DFT results

AuCd4 in Ccce, orthorhombic; LDA (VWN) (remark: doubtful); density of electronic states g(E) within roughly 0.2 eV on either side of the Fermi level 0.324 states/eV per atom
Ba2SrIrO6 in Fm-3m, cubic, uniaxial [001] strain of -1%; PBEsol (remark: not the ground state); volume per atom 15.4 Å³/atom [measured: unstrained Ba2SrIrO6 (R-3m): volume = 15.63 Å³/atom (298 K, diffraction)]
TaNbC2 in P4/mmm, tetragonal, (110) in-plane biaxial strain of +1.5%; SevenNet-l3i5 (machine-learned potential); volume per atom 11.6 Å³/atom
Y2ScInN4 in I4/mmm, tetragonal, (110) in-plane biaxial strain of -2%; PET-OMAD-S+D3(BJ) (machine-learned potential); volume per atom 12.5 Å³/atom
Ca3In2As4 in Pnnm; GLLB-SC; theoretical VBM–CBM gap 0.80 eV
Ba2CoNiSe4 in P4mm, tetragonal; SevenNet-l3i5 (machine-learned potential); formation energy per atom -1.12 eV/atom
PrMnCo in Ima2, +2.4% biaxial strain in the (001) plane, other dimensions held; PBE (remark: doubtful: the run may have ended in a false, metastable or unconverged electronic or spin state); density of electronic states g(E) within roughly 0.2 eV on either side of the Fermi level 2.507 states/eV per atom; spin polarization around the Fermi energy 21.13 %; largest on-site spin moment 2.740 μB; energy difference ΔE with respect to the unstrained lattice 42.40 meV atom⁻¹; average of the two in-plane principal stresses (tension taken as positive) 5.381 GPa
HfTiN2 in Pmmn; LDA; density of electronic states g(E) within roughly 0.2 eV on either side of the Fermi level 0.376 states/eV per atom